Calculated properties

La3BiSe2 in P-3m1, pressurized to 1.5 GPa by PBEsol → volume per atom 29.2 Å^3/atom
Cs2KSnOF5 in I4mm, -2.4% uniaxial deformation along [110] by r2SCAN → volume per atom 19.4 Å^3/atom
CuInSe2 in R-3m by mBEEF → volume per atom 20.3 Å^3/atom; vs measured: CuInSe2 (I-42d): volume = 24.26 Å³/atom (diffraction)
L12 VPt3, pressurized to 6 GPa by PET-OMat-S (machine-learned potential) → volume per atom 14.7 Å^3/atom; vs measured: VPt3 (Pm-3m) at ambient pressure: volume = 14.59 Å³/atom (diffraction)
Sc3FeN in Pm-3m by r2SCAN → volume per atom 16.9 Å^3/atom
EuTaS4 in C2/c by PBEsol → volume per atom 21.6 Å^3/atom
CoAg in R-3m by LDA → volume per atom 13.2 Å^3/atom
GeH2ClI in Pna21, pressurized to 8 GPa by HSE06+D3 → volume per atom 16.8 Å^3/atom
C7H5NO5 in P-1, (100)-plane biaxial strain: +1.6% by rVV10 → volume per atom 9.7 Å^3/atom; vs measured: unstrained C7H5NO5 (P-1): volume = 10.21 Å³/atom (298 K, diffraction)
CrGa12 in Im-3 by r2SCAN (remark: doubtful) → volume per atom 17.2 Å^3/atom
Ta4Os in I4/m by r2SCAN+rVV10 → volume per atom 16.9 Å^3/atom
Pb2SiC in R3m, pressurized to 0.5 GPa by HISS → volume per atom 21.1 Å^3/atom